DFT results

Compound; Space group; System; Theory; Remark; Calculated smallest direct gap [eV]; experiment
In3P2As; Cm; -2% (001) biaxial strain; DFT (PBE); -; 0.175; -
GeSiN2O; Cm; -; SCAN; -; 3.860; -
wurtzite boron nitride; -; -; DFT-LDA; -; 8.177; BN (hexagonal (layered), P63/mmc): smallest direct gap 6.42 eV (film, 300 K, photocurrent excitation spectroscopy)
LiNbO3-type magnesium metasilicate; -; +2.4% (0001) biaxial strain; DFT (PBE); -; 4.581; unstrained MgSiO3 (enstatite, Pbca): band gap 8.8 eV (300 K, normal-incidence specular reflectance)
ordered Hf0.75Zr0.25O2; P-4m2; -; DFT (PBE); -; 4.400; -
zinc-blende Si0.5Ge0.5; F-43m; -; mBJ; -; 2.546; -
cinnabar-type mercury telluride; -; -2% (0001) biaxial strain; HSE06@PBE; -; 1.184; unstrained HgTe (zincblende, F-43m): band gap 0.0 eV (298 K, zero-gap, direct)
anatase titanium dioxide; -; +1% (001) biaxial strain; PBE0; -; 4.655; unstrained TiO2 (anatase, I41/amd): smallest direct gap 3.5 eV
cotunnite-type thorium dioxide; -; -; MS2; -; 3.696; ThO2 (Fm-3m): optical gap 6.0 eV (approximate value)
Bi2STe2; R3m; at 4.5 GPa; HSE06@PBE; -; 0.790; Bi2STe2 (R-3m) at ambient pressure: band gap 0.22 eV (polycrystal, from the Seebeck coefficient against temperature)
W3MoTe8; Pmm2; -; rev-vdW-DF2; -; 0.743; -
In4TeSeS2; P3m1; +3% biaxial strain in the (0001) plane; HSE03; doubtful: the step to a band edge, which was taken from another method's bands, may not hold here; 0.282; -
PbSnO2; -; 2D form, uniaxially strained in-plane by +2%, normal to a shortest lattice vector, remaining dimensions unchanged; MS2; -; 2.574; -
HfWO5; Cc; -; HSEsol; -; 3.475; -
RbNaH2O2; Pm; uniaxial strain ∥ [001]: -3%; DFT (PBE); -; 2.526; -
ZrSiO4; I-4m2; on the lattice of ZrTiO4; GW (G₀W₀@PBE); -; 5.190; -